According to HSE06, In2Se2Te2Zn (space group C2) has a mean distance from In to its 4 nearest neighbours of 2.707 Å. According to HSE06, the sodium gallium arsenide NaGaAs (space group C2/m) ([001]–[010] shear strain: +2.25%) (remark: without LO-TO splitting) has a highest zone-center phonon of 266 cm-1. According to r2SCAN, Ga2GeMgO6 (space group R3) has a static dielectric constant of 12.3. At the DD-RSH-CAM level, the yttrium aluminum selenide YAlSe3 (space group R3m) (at the lattice parameters of BiAlSe3) shows a calculated band gap of 2.41 eV. At the TM level, the magnesium zinc selenide MgZn3Se4 (space group Pmm2) (remark: doubtful: it includes the strain energy of another functional's geometry) shows a formation energy of -0.76 eV/atom. At the PBEsol level, RbGaH4 (space group F-43m) (+1% biaxial strain in the (111) plane) shows a static dielectric constant of 5.9. At the PET-OMAD-S (machine-learned potential) level, the calcium indium oxide CaIn2O4 (space group Cmcm) shows a shear modulus (Hill average) of 63.96 GPa, a Young's modulus (Hill average) of 166.8 GPa, a Poisson's ratio (Hill average) of 0.304, a longitudinal speed of sound in a polycrystal of 6.014 km/s, a transverse speed of sound in a polycrystal of 3.192 km/s and an elastic Debye temperature of 456.3 K. According to HSE06, Pd2In3 (space group P-3m1) (-2% uniaxial strain along [11-20]) has a density of states within about 0.2 eV of the Fermi level of 0.235 states/eV per atom and a uniaxial stress, positive in tension of -2.119 GPa. According to r2SCAN, the indium gallium aluminum phosphide InGaAl3P5 (space group Imm2) (ε_biax = -1% in the (001) plane) has an energy relative to the unstrained cell of 1.787 meV/atom and a mean in-plane stress, positive in tension of -1.350 GPa. At the r2SCAN+D3(BJ) level, AuPS2 (space group Cm) (+2.4% uniaxial strain along [001]) (remark: without LO-TO splitting) shows a highest zone-center phonon of 676 cm-1. According to r2SCAN, Ba2BiCaNa3P2 (space group Amm2) has an electron effective mass of 0.41 m_e. At the r2SCAN level, Hg2Zn3S4Se (space group R3m) shows a calculated band gap of 0.16 eV. According to r2SCAN, CdSnSiO5 (space group C2/c) (at 16 GPa) (remark: without LO-TO splitting) has a highest zone-center phonon of 1029 cm-1. At the HISS level, intermetallic CoCuAl (space group I4mm) (-3.6% [110] uniaxial strain, lateral dimensions fixed) shows a calculated band gap of 0.00 eV. According to r2SCAN, CdGaAlSSe3 (space group P1) (+1% biaxial strain in the (001) plane) has a lowest optical phonon at the zone centre (negative if imaginary) of 66.05 cm⁻¹. At the SevenNet-l3i5 (machine-learned potential) level, intermetallic Hf2Mn3Fe (space group R-3m) (uniaxially strained by +1% along [0001]) shows a volume of 14.3 Å³/atom. According to r2SCAN, intermetallic MnIr (space group Pmma) (remark: not the ground state; doubtful) has a volume of 12.3 Å³/atom. Experiment gives MnIr (P4/mmm) a volume of 13.53 Å³/atom (diffraction). According to PET-MAD-S 1.6+D3(BJ) (machine-learned potential), SrSF6 (space group C2) has a formation energy of -2.63 eV/atom. At the PBEsol level, rock salt CdS (space group Fm-3m) (+4.5% [001] uniaxial strain, lateral dimensions fixed) shows an energy relative to the unstrained cell of 14.80 meV/atom and a uniaxial stress, positive in tension of 4.858 GPa. According to MACE-MPA-0 (machine-learned potential), YTa2Ge2 (space group I4/mmm) has a formation energy of -0.51 eV/atom. According to optB88-vdW, the barium calcium gallium oxide BaCaGa4O8 (space group Imm2) has a calculated smallest direct gap of 3.289 eV. According to r2SCAN, the bismuth gallium oxide BiGaO3 (space group R3c) has an elastic constant C33 of 190.0 GPa, an elastic constant C44 of 43.93 GPa, a Poisson's ratio (Hill average) of 0.330, a longitudinal speed of sound in a polycrystal of 4.561 km/s, a transverse speed of sound in a polycrystal of 2.299 km/s and an elastic Debye temperature of 333.8 K. At the AM05 level, intermetallic Sc2RuNi (space group P4/mmm) (under 10 GPa) shows a volume of 14.6 Å³/atom. According to r2SCAN, intermetallic Ti5VNiPd (space group Pmm2) has a lowest optical phonon at the zone centre (negative if imaginary) of 144.6 cm⁻¹.